First-principles data

GGA-PBEsol run on Co2Pd2Fe (R3m, rhombohedral) finished: calculated density = 10.30 g cm⁻³, average nearest-neighbor distance ⟨dNN⟩ = 2.507 angstrom, lattice constant a = 2.619 angstrom, c-axis lattice parameter = 31.47 angstrom, mean Fe-site bond distance (CN = 12) = 2.585 angstrom
GGA-PBEsol run on NbMoPt6 (P-6m2, hexagonal) finished: mean density of states in a window of roughly ±0.2 eV centred on EF = 0.593 states/eV per atom
r²SCAN run on Ge2VSbTe5 (P3m1, trigonal), ε_biax = +1.6% in the (0001) plane finished: mean density of states in a window of roughly ±0.2 eV centred on EF = 0.394 states/eV per atom, spin polarisation near the Fermi level = 83.29 %, largest atomic spin magnetic moment = 2.337 Bohr magnetons
optB86b-vdW run on TiSn2S3Se3 (P3m1, trigonal), +2.4% biaxial strain in (0001), no Poisson relaxation finished: computed direct gap Eg,dir = 0.390 eV
GGA-PBEsol run on Mn2IrPd (C2/m) finished: distance from iridium to the closest atom in its first coordination shell = 2.595 angstrom, largest Ir–ligand distance in the first coordination shell = 2.761 angstrom
GGA-PBE run on LiFeP2O7 (P21), -1% uniaxial strain along [001] (remark: not the ground state; doubtful) finished: directionally averaged hole effective mass (harmonic mean) = 1.851 m0
LDA run on CdI2-type MnI2, external pressure of 4 GPa (remark: not the ground state) finished: total magnetic moment per atom = 1.67 μB per atom
HSE run on Cd2Ge2N3Br3 (R3) finished: computed direct gap Eg,dir = 0.651 eV
PW91 run on In3GaSe4 (I-42m, tetragonal), +1.5% uniaxial deformation along [001] finished: cell volume per atom = 27.9 Å3/atom
r²SCAN run on HfTiMo2Si8 (Pm), -1.6% biaxial strain in the (100) plane finished: lattice constant a = 7.176 angstrom, lattice constant b = 3.472 angstrom, c-axis lattice parameter = 7.165 angstrom, calculated density = 6.132 g cm⁻³, average nearest-neighbor distance ⟨dNN⟩ = 2.481 angstrom, distance from titanium to the closest atom in its first coordination shell = 2.543 angstrom
GGA-PBE run on antiperovskite MgCCo3 (Pm-3m), spins ferromagnetic finished: total magnetic moment per atom = 0.22 μB per atom
r²SCAN+rVV10 run on La2Co3 (Cmce, orthorhombic) finished: total magnetic moment per atom = 0.49 μB per atom
GGA-PBEsol run on ZnAl2Te4, 2D sheet (remark: doubtful) finished: electron work function = 3.56 eV
r²SCAN run on GaAs, ε_biax = -2% in the (001) plane finished: cell volume per atom = 22.2 Å3/atom [experiment: unstrained GaAs (F-43m): volume = 22.59 Å³/atom (diffraction)]
GGA-PBE run on EuPd2Ge2 (P4/nmm, tetragonal), external pressure of 12 GPa finished: total magnetic moment per atom = 1.36 μB per atom
GGA-PBE run on Tl3ClBr2 (P-6m2, hexagonal), ε_biax = +1.2% in the (0001) plane finished: lattice constant a = 4.641 angstrom, c-axis lattice parameter = 12.15 angstrom, calculated density = 5.923 g cm⁻³, average nearest-neighbor distance ⟨dNN⟩ = 3.342 angstrom, distance from chlorine to the closest atom in its first coordination shell = 3.294 angstrom, largest Cl–ligand distance in the first coordination shell = 3.294 angstrom